formula & symmetry & system & functional & remark & calculated E$_g$^dir [eV] & lab value \\
\hline
ordered Ga$_{0.5}$Al$_{0.5}$Sb & R3m, #160 & - & r²SCAN & - & 0.660 & - \\
Li$_8$PbO$_6$ & R$\bar{3}$, #148 & -0.8% uniaxial strain parallel to [0001] & PBE0@PBE & - & 4.949 & - \\
MgMn2Te3 & P-3m1 & on the lattice of CdMn2Te3 & PBEsol & doubtful: the gap is so narrow that the bands may be crossed or inverted & 0.499 & - \\
HfSn$_3$S$_2$Se$_6$ & P3m1, #156 & +1.6% biaxial strain parallel to (0001) & HSE06@PBE & - & 1.585 & - \\
W$_2$MoO$_9$ & Cmmm, #65 & - & LDA & doubtful: the gap is so narrow that the bands may be crossed or inverted & 0.847 & - \\
K$_6$TaNbS$_{16}$ & C2, #5 & - & PBE & - & 0.908 & - \\
tetragonal HfO$_2$ & - & -1.2% biaxial strain parallel to (001) & AM05 & - & 4.752 & unstrained HfO2 (monoclinic, P21/c): smallest direct gap 5.61 eV (powder, 300 K, diffuse reflectance) \\
MnVS$_3$ & C2, #5 & lattice parameters set to MnPS$_3$ values & rev-vdW-DF2 & - & 0.248 & - \\
Al$_4$Te$_2$SeS & P3m1, #156 & external pressure of 2 GPa & GW (G0W0 from PBEsol) & - & 2.023 & - \\
ordered CdS$_{0.75}$Te$_{0.25}$ & P3m1, #156 & -3.6% biaxial strain parallel to (0001) & PBEsol0 & - & 0.766 & - \\
NaBiTi2O6 & P4mm & - & GW (G0W0 from PBE) & - & 4.088 & Bi0.5Na0.5TiO3 (rhombohedral perovskite, R3c): band gap 3.3 eV \\
Ta2O5 & Pbam & - & PBE0 & - & 4.777 & Ta2O5 (Amm2): band gap 4.0 eV (powder, diffuse reflectance) \\
HfSi$_2$N$_4$ & P2$_1$/m, #11 & lattice parameters set to GeSi$_2$N$_4$ values & PBE0@PBE & - & 4.424 & - \\
BiSbTe$_3$ & R3m, #160 & - & HSE06 & - & 0.372 & - \\
Ga$_2$InN$_3$ & R3, #146 & - & PBEsol & - & 0.820 & - \\
SnSiO4 & Cmmm & on the lattice of SnGeO4 & PBE & - & 0.755 & - \\
M-YTaO4 & C2/c & - & PBE0@PBE & - & 6.861 & band gap 5.0 eV (transmittance) \\
CsH$_2$SbO$_4$ & P2$_1$, #4 & -0.75% biaxial strain parallel to (001) & HSE06@PBE & - & 4.593 & - \\
Ge$_2$N$_2$O & Cmc2$_1$, #36 & - & PBE0 & - & 4.865 & - \\
NaCuS & P4/nmm & +3% biaxial strain in the (001) plane, other dimensions held & LDA & - & 0.264 & - \\
ordered In0.5Ga0.5AlO3 & Cm & +2.25% shear, axes [001] and [010] & HSE06@PBE & - & 3.896 & - \\
zinc blende GaAs & - & +1.5% biaxial strain parallel to (001) & GW (G0W0 from PBEsol) & - & 1.038 & unstrained GaAs (sphalerite, F-43m): band gap 1.43 eV (at Γ) \\
w-BN & - & +0.75% biaxial strain parallel to (0001) & GW (G0W0 from PBE) & - & 10.16 & BN (hexagonal (layered), P63/mmc): smallest direct gap 6.42 eV (film, 300 K, photocurrent excitation spectroscopy) \\
CaF$_2$ & Fm$\bar{3}$m, #225 & lattice parameters set to CdF$_2$ values & GW (G0W0 from LDA) & - & 11.11 & unstrained CaF2 (Fm-3m): smallest direct gap 12.1 eV (far-UV reflectance) \\
In$_2$AlP$_2$Sb & I$\bar{4}$m2, #119 & - & r²SCAN & - & 0.801 & - \\
Li$_4$TiO$_4$ & Cmcm, #63 & +0.5% uniaxial strain parallel to [001] & PBE & - & 4.655 & - \\
AlNbO$_4$ & Cmmm, #65 & +1% biaxial strain parallel to (001) & HSE06@PBE & - & 3.348 & - \\
Ga4Al2P5As & Pmm2 & at 1 GPa & r²SCAN0+D4 & - & 3.063 & - \\
K$_2$Te & Fm$\bar{3}$m, #225 & - & PBE0@PBE & - & 3.616 & - \\
smithsonite (ZnCO$_3$) & - & +1.5% uniaxial strain parallel to [1$\bar{1}$00] & r²SCAN & - & 5.247 & - \\
YNbO$_4$ & Cmmm, #65 & - & GW (G0W0 from PBE) & - & 3.643 & YNbO4 (monoclinic fergusonite, C2/c): band gap 4.55 eV (powder, UV-vis diffuse reflectance) \\
MgZnO2 & Pmmn & +2% biaxial strain in the (010) plane & HSE06@PBE & - & 4.580 & MgZnO2 (alloy, P63mc): band gap 4.5 eV (film) \\